Calculated properties

PBEsol gives Ti2Se3 in R-3c a lowest ω$_{opt}$(Γ) (< 0 if imaginary) of 85.72 cm-1.
HSE06 gives In3GaP2Sb2 in R3m an E$_{f}$ of -0.3 eV atom⁻¹.
LDA predicts that Ga$_{2}$CuAsS$_{2}$ in I-4m2, no. 119 has a lowest ω$_{opt}$(Γ) (< 0 if imaginary) of 69.86 cm-1.
r2SCAN gives Cu2SnS3 in Imm2 (at 6 GPa) (remark: without LO-TO splitting) an ω$_{max}$(Γ) of 382 cm-1.
r2SCAN predicts that O3-sodium cobalt oxide in R-3m, no. 166 has an a of 2.884 Å, a cell parameter along the c axis of 15.45 Å, a density of 5.100 g/cc, an average nearest-neighbor distance of 2.027 Å and an average distance from Co to its 6 nearest neighbors of 1.935 Å. As measured, it has a = 2.886, c = 15.587 Å (O3-type layered, 300 K, hexagonal setting, synchrotron powder XRD).
r2SCAN predicts that Hf$_{3}$ScC$_{2}$S$_{2}$ in P3m1, no. 156 has an a of 3.390 Å, a cell parameter along the c axis of 12.03 Å, a density of 9.274 g/cc and an average nearest-neighbor distance of 2.383 Å.
MACE-MPA-0 (machine-learned potential) predicts that yttrium dialuminide in P6/mmm, no. 191 (biaxial ε$_{∥}$ = -1%, (0001) plane) has an average volume per atom of 21 Å³/atom.
PBEsol gives K$_{2}$HSBr in P2$_{1}$/m, no. 11 a polycrystalline transverse sound velocity of 1.652 km s⁻¹ and a Debye temperature Θ$_{D}$ from the average sound velocity of 182.5 K.
r2SCAN+SOC predicts that Cu$_{2}$Pt$_{2}$Ba in I4/mmm, no. 139 has an average volume per atom of 20 Å³/atom.
PBEsol0 predicts that ZnCdMgO$_{3}$ in P3m1, no. 156 (at a pressure of 5 GPa) has a computed minimum vertical band gap of 2.647 eV.
optB88-vdW predicts that InPdPt in C2/m, no. 12 (remark: doubtful: it includes the strain energy of another functional's geometry) has an E$_{f}$ of -0.4 eV atom⁻¹.
r2SCAN predicts that TiLu$_{2}$MgO$_{6}$ in R-3, no. 148 (remark: doubtful: two programs disagree under PBEsol) has a mean κ$_{lat}$ (T = 300 K) of 2.804 W/(m K), a phonon thermal conductivity perpendicular to the c-axis at room temperature of 2.966 W/(m K), a κ$_{L}$ along the c axis at room temperature of 2.482 W/(m K) and a direction-averaged lattice contribution to the thermal conductivity at room temperature with every element isotopically pure of 2.816 W/(m K).